Al2GaAs3, thin film exposing the (010) face, ≈12-Å-thick layer, film plane {110} in the underlying cubic frame | MS2 | ionization energy 5.4 eV
SnAuNi2, thin film exposing the (110) face, approx. thickness 9 Å, Sb instead of the outermost Sn | PBEsol | density of states within about 0.2 eV of the Fermi level 0.636 states/eV per atom
trigonal Si2CGe (space group P3m1), (11-20) surface, d_slab = 5.2 Å | LDA (remark: doubtful) | density of states within about 0.2 eV of the Fermi level 0.145 states/eV per atom
CdBe4Au3 (space group R3), Zn substituting for Be (13-fold site), 6.25% Zn | r2SCAN | lattice constant a 6.595 Å | lattice constant c 8.629 Å | mean distance from the doped site to its 13 nearest neighbours 2.838 Å | change in volume per atom 1.763 %
β-SiC, B substitutional on Si (BSi), substituted fraction x = 1/16 | LDA | calculated widest gap near the Fermi level 1.307 eV | calculated gap between filled and empty levels 0.000 eV; vs measured: undoped SiC (3C, F-43m): band gap 2.2 eV (bulk)
AlGaTeSe, sheet | HSEsol | calculated band gap 2.4 eV
antifluorite K2PtCl6 (space group Fm-3m), (110) surface, 10.3 Å film | PBE0@PBE | ionization energy 8.4 eV
Sn2Ge4Te3Se3 (space group Cm) | PBEsol | formation energy -0.2 eV per atom
Mo (space group Im-3m) | MEAM (force field) | volume 16 Å³ per atom; vs measured: volume 15.58 Å³/atom (diffraction)
rhombohedral Cd5ZnS2Se4 (space group R3) | PBE | hole mass (harmonic mean over directions) 0.225 m_e
trigonal MoSi3C4 (space group P3m1) | r2SCAN | lattice constant a 3.098 Å | lattice constant c 10.59 Å
O1-CoO2 (space group P-3m1), sheet, 2 layers | vdW-DF-cx | work function 7.7 eV
InTlS2-II, (11-20) surface, d_slab = 7.7 Å | HSE06 | electron affinity 4.2 eV
orthorhombic LiP5 (space group Pna2_1) | LDA (remark: doubtful: it includes the strain energy of another functional's geometry) | formation energy -0.2 eV per atom
Ga4Al3As7 (space group Cm), neutral Ga vacancy (site 4 of 4), 42-atom cell | PBEsol (remark: doubtful) | net spin moment of the cell 1 μB
hexagonal Mo3WN4 (space group P-6m2) | RPBE | density of states within about 0.4 eV of the Fermi level 0.425 states/eV per atom
rhombohedral GaInSSe (space group R3m) | PBE+D3(BJ) | hole mass (harmonic mean over directions) 0.229 m_e | shear modulus (Hill average) 18.43 GPa | Young's modulus (Hill average) 46.02 GPa | elastic constant C11 83.48 GPa | elastic constant C12 24.04 GPa
GaInAsSb (space group Pmm2) | PBE | lattice constant a 4.362 Å | lattice constant b 4.399 Å | lattice constant c 6.227 Å
B1 RbBr | MACE-MPA-0 (machine-learned potential) | volume 43 Å³ per atom; vs measured: volume 40.65 Å³/atom (diffraction)
cubic PdSe2, (001) surface, d_slab = 6.2 Å | PBE | surface energy 0.2 J/m²
tetragonal Al2NiRu (space group P4/mmm) | LDA | density of states within about 0.4 eV of the Fermi level 0.369 states/eV per atom
rutile TiO2 (space group P42/mnm), neutral O vacancy, 24-atom cell, O-rich | SevenNet-l3i5+D3(BJ) (machine-learned potential) | formation energy 4.7 eV
hexagonal CuSrP (space group P6_3/mmc), neutral Sr vacancy (VSr), 24-site supercell | PBE | density of states within about 0.4 eV of the Fermi level 0.216 states/eV per atom
rhombohedral Zn4CdS4Te (space group R3m), (010) surface, d_slab = 4.0 Å | PBE | electron affinity 3.4 eV
hexagonal LiRbO (space group P6_3/mmc), (11-20) surface, d_slab = 6.8 Å | r2SCAN+rVV10 | electron affinity 0.7 eV
InGaP2 (space group P3m1), (11-20) surface, 8.1 Å film | HSE06@PBE | electron affinity 3.5 eV
Ru2GeSi (space group P21), (001) surface, 14.5 Å film | PBE | mean distance to the nearest neighbour 2.419 Å | distance between the film's outermost nuclei 13.58 Å | shortest distance between two atoms 2.344 Å
Si3Ge3N8 (space group Pm), neutral Si vacancy (site 1 of 3), 28-atom cell | PBEsol | net spin moment of the cell 4 μB | largest spin moment on one atom 0.650 μB
trigonal Ga3InSe3S (space group P3m1), neutral Se antisite on the S site (SeS), 32 atoms per supercell, pure elements as reference | MACE-MPA-0+D3(BJ) (machine-learned potential) | formation energy 0.1 eV
Cu3Au-type Ir3Zr | PBE | density of states within about 0.2 eV of the Fermi level 0.710 states/eV per atom | mean Fermi velocity 4.996 10⁵ m/s
HgMg3S2Se2 (space group P3m1), (11-20) surface, 6.2 Å film | HSE06@PBE | calculated smallest direct gap 3.013 eV
orthorhombic SnAg3 | MACE-MPA-0 (machine-learned potential) | volume 19 Å³ per atom; vs measured: volume 18.49 Å³/atom (diffraction)